Calculated properties

UBi6O12 (space group R-3, no. 148) | HSE06 | theoretical band-gap energy: 3.3 eV
YLa2O3TeI (space group P4/nmm, no. 129) | G0W0 with spin-orbit coupling | theoretical band-gap energy: 3.3 eV
AlB3O6 (space group C2/m, no. 12) | HSE06 | theoretical band-gap energy: 7.2 eV
GaO2H2F (space group P21/c, no. 14) | HSE06 | theoretical band-gap energy: 6.1 eV
ordered Mg0.5Zn0.5Al2O4 (space group R3m, no. 160) | an optimally tuned hybrid with spin-orbit coupling | theoretical band-gap energy: 7.4 eV
Ca3GeSe2S2 (space group Cc) | G0W0 with spin-orbit coupling | theoretical band-gap energy: 2.0 eV
MgBa3GeAs4 (space group C2, no. 5) | HSEsol | theoretical band-gap energy: 1.2 eV
NaSmS2 (space group I41/amd) | r²SCAN+rVV10 (remark: 4f levels left out) | theoretical band-gap energy: 2.3 eV
Ta12As9S8 (space group R3m, no. 160) | r2SCAN | theoretical band-gap energy: 0.0 eV
Ag2MgSnO4 (space group C2/c) | HSE06 | theoretical band-gap energy: 2.2 eV
La2Sr3Te2O12 (space group P21/c, no. 14) | r2SCAN | theoretical band-gap energy: 4.0 eV
La12OCl34 (space group Pm) | r2SCAN | theoretical band-gap energy: 4.1 eV
InBiS (space group C2/m, no. 12) | HSE06 | theoretical band-gap energy: 0.8 eV
BaThZr5Pb (space group Cmcm) | PBEsol | theoretical band-gap energy: 0.0 eV
HgIn2GeN4 (space group I-42m) | HSE06 | theoretical band-gap energy: 0.6 eV
Cd3Cs2Te4 (space group Ibam, no. 72), start: r²SCAN | GW (G0W0 from r²SCAN) | theoretical band-gap energy: 3.0 eV [observed: band gap 2.45 eV (direct)]
ThCeBa2O6 (space group P21/c, no. 14) | HSE06 | theoretical band-gap energy: 4.1 eV
α-Tb2S3 | HSE06 (remark: 4f levels left out) | theoretical band-gap energy: 1.5 eV
ordered Ga0.8Al0.2N (space group Cmc21, no. 36) | HSE06 | theoretical band-gap energy: 3.7 eV [observed: Ga0.8Al0.2N (alloy, P63mc): band gap 3.81 eV (film, photoluminescence peak)]
ScBiO3 (space group R-3, no. 148) | r2SCAN | theoretical band-gap energy: 3.4 eV
Al3Fe3Si2 (space group Pnna, no. 52) | r2SCAN | theoretical band-gap energy: 0.0 eV
CdNi12O16H10F4 (space group C2/m, no. 12) | r²SCAN+U | theoretical band-gap energy: 2.3 eV
LiHoTe2 (space group Fd-3m) | HSE06 (remark: 4f levels left out) | theoretical band-gap energy: 1.5 eV
CaMg2SbI3 (space group P-3m1) | HSE06 | theoretical band-gap energy: 1.7 eV
Au3AsS3 (space group R3c, no. 161) | r2SCAN | theoretical band-gap energy: 1.8 eV
AsTe3 (space group P-3, no. 147) | HSE06 | theoretical band-gap energy: 0.3 eV
Cu2HgSiTe3S (space group Cm) | HSE06 | theoretical band-gap energy: 0.8 eV
Hf2LiN3 (space group C2/m, no. 12) | r²SCANh | theoretical band-gap energy: 1.6 eV
Cd2SnGeAs4 (space group I-4) | HSE06 | theoretical band-gap energy: 0.4 eV
Sn2Al3LaSr2O12 (space group I41/acd, no. 142) | HSE06 | theoretical band-gap energy: 5.4 eV
Co4Ca7Na5N12 (space group C2, no. 5) | HSE06 | theoretical band-gap energy: 0.0 eV
MoV3Ta3Se14 (space group R3, no. 146) | r²SCAN+D4 | theoretical band-gap energy: 0.0 eV